Computed values

Task: estimate the hybrid DFT (HSE06) result for HfCaNa2Te4 in P2/m, monoclinic (-0.8% (001) biaxial strain).
Answer: lattice constant a 7.552 Å, lattice constant b 4.268 Å, lattice constant c 7.894 Å, density 5.302 g/cm³, mean distance to the nearest neighbour 3.015 Å and shortest distance from Te to its first shell of neighbours 2.888 Å

Task: estimate the DFT (r2SCAN) result for ZrTaMo2 in Fm-3m.
Answer: electron-phonon coupling constant λ 0.769 and electrons' mean free path at 300 K 4.601 nm

Q: What does revTPSS give for ordered In0.5Al0.5P0.5Sb0.5 in Pmm2, orthorhombic (remark: doubtful: it includes the strain energy of another functional's geometry)?
A: The formation energy is -0.17 eV/atom.

Task: estimate the DFT (LDA) result for ordered Mg0.2Zn0.8O in I-4, tetragonal.
Answer: volume 11.4 Å³/atom

Q: What does hybrid DFT (HSE06) give for TaAuO3 in R-3c, rhombohedral?
A: The calculated smallest direct gap is 2.565 eV.

Q: What does DFT-PBEsol give for MoZrSi2 in Pmm2, orthorhombic?
A: The formation energy is -0.42 eV/atom.

Task: estimate the DFT-PBEsol result for Na2MoO2S2 in C2/c (remark: doubtful: it relaxed to a cell whose proportions differ from the given one's by over 8%).
Answer: lowest optical phonon at the zone centre (negative if imaginary) 18.58 cm⁻¹, mean electronic relative permittivity 4.114 and long-wavelength refractive index (mean over directions) 2.028

Task: estimate the DFT (r2SCAN) result for Mo3Ti5 in Pmm2, orthorhombic.
Answer: lattice constant a 3.176 Å, lattice constant b 6.354 Å, lattice constant c 6.480 Å, density 6.694 g/cm³ and mean distance to the nearest neighbour 2.696 Å

Task: estimate the DD-r2SCANH result for ordered Ba0.5Sr0.5HfO3 in R3, rhombohedral (under an applied pressure of 5 GPa).
Answer: calculated band gap 7.37 eV

Q: What does mBJ give for Cs2RbOCl in P4/mbm, tetragonal?
A: The calculated band gap is 2.95 eV.

Task: estimate the r2SCAN+D3(BJ)-ATM result for ZnY2Si2 in Immm, orthorhombic.
Answer: density of states within about 0.2 eV of the Fermi level 0.627 states/eV per atom

Task: estimate the HSE06+D3 result for LuSbBr6 in C2, monoclinic (remark: without LO-TO splitting).
Answer: highest zone-center phonon 194 cm-1

Q: What does DFT-PBEsol give for IrNiRu2Sr2As4 in C222, orthorhombic (-3.6% biaxial (010) strain at constant perpendicular cell length) (remark: without LO-TO splitting)?
A: The highest zone-center phonon is 312 cm-1.

Q: What does HSE06+D3(BJ) give for AgBrCl in P2_1/m, monoclinic (remark: without LO-TO splitting)?
A: The highest zone-center phonon is 245 cm-1.

Q: What does hybrid DFT (HSE06) give for potassium azide in R-3m, rhombohedral (+6.75% shear, axes [1-100] and [11-20])?
A: The calculated band gap is 5.41 eV.

Task: estimate the r2SCAN-L result for MgCdSnS3 in P3m1 (+1% biaxial strain in the (11-20) plane).
Answer: calculated band gap 0.94 eV

Q: What does DFT-PBEsol give for Al2Ga3P3N2 in R3m, rhombohedral?
A: The volume is 16.3 Å³/atom.

Task: estimate the r2SCAN+SOC result for Sc3N2 in P-3m1.
Answer: density of states within about 0.2 eV of the Fermi level 0.321 states/eV per atom

Q: What does EAM (force field) give for TiFe2Co2Au in Imm2 (-1% biaxial strain in the (001) plane) (remark: without LO-TO splitting)?
A: The highest zone-center phonon is 427 cm-1.

Q: What does rev-vdW-DF2 give for ordered Cd0.75Zn0.25S0.125Se0.875 in P3m1, trigonal?
A: The volume is 27.6 Å³/atom.

Task: estimate the MS-B86bl result for anosovite-type tantalum(V) nitride.
Answer: formation energy -0.87 eV/atom
Measurements on it find a formation enthalpy of -849.8 kJ/mol, or -1.101 eV/atom (powder, high-temperature oxide melt drop solution calorimetry).

Q: What does DFT-PBEsol give for HfSH2 in R3m, rhombohedral?
A: The volume is 10.6 Å³/atom.

Task: estimate the DFT (r2SCAN) result for ScNaGeO4 in I-4, tetragonal.
Answer: electron effective mass 0.57 m_e

Task: estimate the AM05 result for ordered Pb2CdSe0.5S1.5Te in Cm, monoclinic (remark: doubtful: it includes the strain energy of another functional's geometry).
Answer: energy of mixing from Pb2CdSe2Te and Pb2CdS2Te in the P3m1 structure 4.548 meV/atom